Formula	Space group	System	Method	Remark	Result	lab value
CdZn3S2Se2	P3m1	-	Stillinger-Weber (force field)	-	elastic stiffness coefficient c44 28.74 GPa; VRH Poisson's ratio 0.312; aggregate compressional wave velocity V_P 4.858 km s⁻¹; transverse acoustic velocity v_T in polycrystalline form 2.539 km s⁻¹; Debye temperature from elastic wave velocities 300.1 K	-
Cu3Au-type Pt3In	-	-	DFT (PBEsol)	-	bulk modulus 230 GPa	-
AuZn	P63/mmc	-	DFT (PBEsol)	-	minimum optical phonon frequency ω_min at the Γ point (imaginary modes negative) 82.33 cm^-1	-
ordered In0.25Al0.75As	Amm2, No. 38	(010) plane strained biaxially by -1%	r2SCAN meta-GGA	-	energy relative to the unstrained structure 2.195 meV atom⁻¹; average in-plane stress (tensile positive) -1.478 GPa	-
PbFe2ZrO6	R3	-	DFT (PBEsol)	-	theoretical E_g 0.88 eV	-
Ru2PdNiSi2	P-6m2, No. 187	-	DFT-LDA	doubtful: it includes the strain energy of another functional's geometry	formation enthalpy -0.34 eV/atom	-
LuRu3B2	P6/mmm	-3% biaxial strain in the (0001) plane	WC	-	electronic density of states near the Fermi level (within about 0.2 eV) 0.600 states/eV per atom	-
PbSi2	Cm, No. 8	-	DFT (PBE)	-	mean atomic volume 26.5 Å3/atom	-
hexagonal diamond (carbon)	-	(0001) plane strained biaxially by +1%	DFT (PBEsol)	-	electron effective mass m* 0.38 m₀	unstrained C (diamond, Fd-3m): electron mass = 0.386 m_e (single crystal, conductivity, time-resolved cyclotron resonance)
In3Ga2AlN6	Cm	-	PET-MAD-S 1.6 (machine-learned potential)	-	bulk modulus 165 GPa	-
NaCl-type thallium iodide	-	+1% biaxial strain in (001), no Poisson relaxation	GW (G0W0@PBE)	-	theoretical E_g^dir 3.406 eV	unstrained TlI (Cmcm): band gap = 2.8 eV
β-yttrium disilicate	C2/m, No. 12	-	DFT (PBE)	-	electron effective mass m* 0.52 m₀	-
Al3P2Sb	P3m1, No. 156	-	r2SCAN meta-GGA	-	Debye temperature from elastic wave velocities 430.3 K	-
Hf5CuSn3	P63/mcm, No. 193	(0001) plane strained biaxially by +2%	DFT (PBEsol)	-	unit-cell edge length a 8.655 Å; unit-cell edge length c 5.693 Å; mass density 11.80 g/cm3; nearest-neighbor distance averaged over all atoms 2.808 Å; minimum first-shell coordination distance d_min of Sn 2.961 Å; distance from tin to the furthest atom in its first coordination sphere 3.641 Å	unstrained Hf5CuSn3 (P63/mcm): a = 8.51 Å (X-ray powder diffraction)
ordered Si0.5Ge0.5	Pmma, No. 51	-	optB88-vdW	-	mean atomic volume 22.1 Å3/atom	-
MgCd3Zn4O8	Pm	+2.25% uniaxial strain along [001], other dimensions held	DFT (PBEsol)	-	nearest-neighbor distance averaged over all atoms 2.030 Å; minimum first-shell coordination distance d_min of O 1.957 Å; distance from oxygen to the furthest atom in its first coordination sphere 2.239 Å	-
Nb3CrC2N2	Cm, No. 8	-	DFT (PBEsol)	-	mean atomic volume 10.3 Å3/atom	-
GaAlP2	R3m	-	GFN1-xTB (tight binding)	-	elastic stiffness coefficient c44 33.83 GPa; VRH Poisson's ratio 0.266; empirically estimated Vickers hardness 5.763 GPa; aggregate compressional wave velocity V_P 6.312 km s⁻¹; transverse acoustic velocity v_T in polycrystalline form 3.563 km s⁻¹; Debye temperature from elastic wave velocities 421.7 K	-
zirconium nitride	P63/mmc, No. 194	-	r2SCAN meta-GGA	-	mass density 6.957 g/cm3; nearest-neighbor distance averaged over all atoms 2.327 Å; unit-cell edge length a 3.206 Å; unit-cell edge length c 5.642 Å; average of the 6 shortest interatomic distances from the Zr site 2.327 Å	ZrN (rocksalt, Fm-3m): density = 7.3 g/cm³ (X-ray density)
Zr2Ti2CN3	R-3m, No. 166	-	WC	-	electronic density of states near the Fermi level (within about 0.2 eV) 0.341 states/eV per atom	-
CaScMnO4	P212121, No. 19	-	PBE+U	-	unit-cell edge length a 5.645 Å; cell parameter along the b axis 6.692 Å; unit-cell edge length c 10.09 Å	-
PbVS3	P63/mmc, No. 194	-	DFT (PBE)	-	mass density 5.705 g/cm3; nearest-neighbor distance averaged over all atoms 2.550 Å; unit-cell edge length a 6.583 Å; unit-cell edge length c 5.495 Å; average of the 12 shortest interatomic distances from the Pb site 3.309 Å	-
AuScCl4	C2/m, No. 12	-	PBE+D3(BJ)	-	mass density 4.077 g/cm3; nearest-neighbor distance averaged over all atoms 2.524 Å; unit-cell edge length a 11.71 Å; cell parameter along the b axis 3.726 Å; unit-cell edge length c 7.186 Å; β (conventional cell) 94.33 °	-
Ti4GeSi7	C2	+3% uniaxial strain along [001]	DFT (PBEsol)	doubtful: the average over energy may be far from the value at the Fermi level itself, and can even change the other way	electronic density of states near the Fermi level (within about 0.4 eV) 0.357 states/eV per atom	-
NaYbS2	R-3m, No. 166	-2% [0001] uniaxial strain	SevenNet-0+D3(BJ) (machine-learned potential)	doubtful: it relaxed to a cell whose proportions differ from the given one's by over 8%	mean atomic volume 21.8 Å3/atom	unstrained NaYbS2 (R-3m): volume = 22.07 Å³/atom (diffraction)
WMoN	R3m, No. 160	P = 3 GPa	AM05	-	mean atomic volume 11.8 Å3/atom	-
ordered Ga0.5In0.5P	P3m1, No. 156	-	revPBE	-	theoretical E_g^dir 0.476 eV	Ga0.5In0.5P (alloy, F-43m): band gap = 1.98 eV
GeInSbTe4	-	two-dimensional (2D) nanosheet	DFT (PBEsol)	doubtful	E_vac − E_F 4.98 eV	-
InTiO3	Pm-3m, No. 221	-	MACE-MPA-0 (machine-learned potential)	-	arithmetic mean of the Voigt and Reuss shear moduli 69.70 GPa; VRH-averaged elastic modulus E 188.7 GPa; elastic stiffness coefficient c11 304.6 GPa; elastic stiffness coefficient c12 170.2 GPa; elastic stiffness coefficient c44 71.45 GPa; VRH Poisson's ratio 0.354	-
Mg2SnTiO6	Pmm2, No. 25	-	LAK	-	formation enthalpy -2.53 eV/atom	-
FeSbS4	Cmmm, No. 65	-	DFT (PBEsol)	-	net magnetization 0.00 Bohr magnetons per atom	-
Al2B2N3Sb	P3m1, No. 156	P = 10 GPa	DFT (PBEsol)	-	volumetric change -5.407 %	-